DFT results

Calculations on Mo3B2 [P4/mbm] with DFT-HSE06 yield a theoretical band gap of 0.00 eV.

Calculations on WAlGaO6 [P-31c] with DFT (LDA) yield a theoretical band gap of 2.27 eV.

With DFT-r2SCAN, we obtain for AuTe2S [Cm] a theoretical band gap of 0.00 eV.

With evGW0@r2SCAN, we obtain for B2CS [I-42d] a theoretical band gap of 2.36 eV.

Calculations on Sn3Cu2La [P6/mmm] with HSEsol yield a theoretical band gap of 0.00 eV.

Calculations on TiCu2Pd [P4/mmm] with WC yield a theoretical band gap of 0.00 eV.

With SCAN+rVV10, we obtain for Co5Nb [Cmmm] a theoretical band gap of 0.00 eV.

With mBJ, we obtain for Al5InN4As2 [R3] (+2.4% equibiaxial strain in (0001)) a theoretical band gap of 1.67 eV.

With HSEsol, we obtain for Zn5HgCdS7 [R3m] a theoretical band gap of 1.84 eV.

When RhSn2 (C16, I4/mcm) is measured, the band gap is 0 eV (a metal, no gap). With HISS, we obtain for RhSn2 [Fm-3m] a theoretical band gap of 0.00 eV.

Calculations on GaFrO2 [I-42d] with r2SCAN+D3(BJ)-ATM yield a theoretical band gap of 3.61 eV.

With DFT-PBEsol, we obtain for CaK2I2Br2 [Cm] a theoretical band gap of 3.54 eV.

With PBEsol+DMFT, we obtain for ThCr2Si2-type Ni2LaAs2 (+0.75% equibiaxial strain in (001)) a theoretical band gap of 0.00 eV.

With TPSS, we obtain for Ga3NPSb [P3m1] (under 8 GPa) a theoretical band gap of 0.00 eV.

Calculations on InNiFeNb [Imm2] with DFT-HSE06 yield a theoretical band gap of 0.00 eV.

Calculations on Sn3NbS8 [P-3m1] (under 1 GPa) with rVV10 yield a theoretical band gap of 0.00 eV.

Calculations on MoCs2OBr5 [I4mm] with DFT-HSE06 yield a theoretical band gap of 2.49 eV.

Calculations on CuIr2Ba [R3m] (-3.6% equibiaxial strain in (0001)) with r2SCAN+SOC yield a theoretical band gap of 0.00 eV.

Calculations on AlGa2N2As [P3m1] with SOGGA yield a theoretical band gap of 0.00 eV.

With DSH, we obtain for Ag2BaSiSeS3 [Cm] a theoretical band gap of 2.45 eV.

With DFT-HSE06, we obtain for InZnCuTi [Pmmm] (remark: doubtful: it relaxed to a cell whose proportions differ from the given one's by over 8%) a theoretical band gap of 0.00 eV.

Calculations on V3TaN4 [Cmm2] with optPBE-vdW yield a theoretical band gap of 0.00 eV.

Calculations on ordered Mg0.25Cd0.75S [P-43m] (-0.8% equibiaxial strain in (001)) with DD-PBE0 yield a theoretical band gap of 2.97 eV.

When LaNbO4 (monoclinic fergusonite, C2/c) is measured, the band gap is 4.35 eV (powder, UV-vis diffuse reflectance). Calculations on scheelite lanthanum niobate with DFT-HSE06 yield a theoretical band gap of 5.78 eV.